Computed values

PW91 gives Zr4PtZn (C2/m) (+1% biaxial strain in the (001) plane) a calculated VBM–CBM gap of 0.00 eV.
RPBE gives Ta2S5 (C2/m, monoclinic) a min. optical phonon freq. at Γ (imag. as negative) of -96.42 cm^-1.
Experimentally, GeO2 (P42/mnm) has a volume of 9.22 Å³/atom (diffraction). MACE-MPA-0 (machine-learned potential) predicts that pyrite-type germanium dioxide has a V/N of 9.0 Å3/atom.
LDA gives SrHfO3 (R3m) a V/N of 13.5 Å3/atom.
Stillinger-Weber (force field) gives ordered Zn0.5Hg0.5Se0.5Te0.5 (P3m1, trigonal) (remark: without LO-TO splitting) a top zone-centre optical mode of 291 cm^-1.
In the lab, C (Fd-3m) shows a smallest direct gap of 7.5 eV (diamond, approximate). PBE+D4 predicts that C (Fd-3m) has a calculated smallest valence-to-conduction band gap at the same k-point of 5.689 eV.
PET-OMAD-S (machine-learned potential) gives HfSiC2 (P6_3mc, hexagonal) a V/N of 13.1 Å3/atom.
PBEsol predicts that MnFeB2 (P21/m) (-0.5% biaxial strain in the (001) plane) has a mean density of states in a window of roughly ±0.2 eV centred on EF of 0.521 states/eV per atom, a near-EF spin polarization of -51.76 %, a largest local magnetic moment (spin contribution) of 1.685 μ_B, an energy relative to the unstrained structure of 0.635 meV/atom and a mean in-plane stress (negative in compression) of -2.561 GPa.